First-principles data

At the r²SCAN+rVV10 level, Rb3TaTe4 [Pnma] shows a bulk modulus B of 15 GPa.
As measured, FeB (Pnma) has an ordered moment of 1.1 μB (for Fe, 4 K, magnetisation) and a net moment of 0.55 μB/atom (from magnetic isotherms, on a polycrystal). At the PBEsol level, orthorhombic FeB [Pnma, #62] shows a largest site-resolved magnetic moment of 1.13 μ_B, a μ_0M_s of 0.84 T, a magnitude of the spin polarisation P at the Fermi energy of 79 % and a magnetic energy difference ΔE = E_other − EFM (lowest-energy other order) of 30 meV per magnetic atom.
At the r²SCAN+rVV10 level, monoclinic Bi2AgCuNa4 [C2/m, #12] shows a formation enthalpy of -0.3 eV atom⁻¹.
According to PBEsol, trigonal MoZr18Sc17 [P312, #149] has a cell volume per atom of 22 Å³ per atom.